First-principles data

| crystal | space group | case | functional | result | experiment |
|---|---|---|---|---|---|
| Ca$_3$MgNb$_2$O$_9$ | P3c1, no. 158 | - | r2SCAN | calculated band gap 3.85 eV | - |
| Zr2Ir | I4/mcm | wavelength: 633, thickness: 10 | r2SCAN | lowest plasma energy ħω_p over all polarisations 3.77 eV; median-to-maximum ratio of the plasma frequencies along the three principal axes 1; reflectance at 633 nm 57 %; plasmonic quality factor −ε$_1$/ε$_2$ at 633 nm 0.02; lightness in CIE L*a*b* colour space 79; red–green coordinate a* 0.00 | - |
| L12 Fe$_3$Pt | Pm$\bar{3}$m, no. 221 | - | r2SCAN | largest local moment 3.11 μ_B; magnetic polarization J 2.08 T; abs(P(E$_F$)) 77 %; energy change from FM to the most stable non-FM ordering 118 meV per magnetic atom | ordered moment 2.7 μB (ordered fcc, for Fe), saturation moment per atom 2.15 μB |
| LiSr$_2$Sn$_3$ | P6/mmm, no. 191 | - | r²SCAN+rVV10 | atomic volume 30.2 Å³ per atom | - |
| LiSbTeO$_6$ | R3, no. 146 | - | HSE06 | calculated smallest direct band-gap energy E$_g$,dir 3.24 eV | - |
| Ga$_2$PSCl | P3m1, no. 156 | - | r²SCAN+D4, averaged at 300 K | average effective mass of holes 0.80 m_e | - |
| PdAs$_2$O$_6$ | P$\bar{3}$1m, no. 162 | - | r2SCAN | largest local moment 1.36 μ_B; magnetic polarization J 0.00 T; energy change from FM to the most stable non-FM ordering -49 meV per magnetic atom | ordered moment 1.92 μB (for Pd, 5 K, neutron powder diffraction) |
| TaNbSn | Cmcm | - | r2SCAN | magnetic moment 0.00 μ_B/atom | - |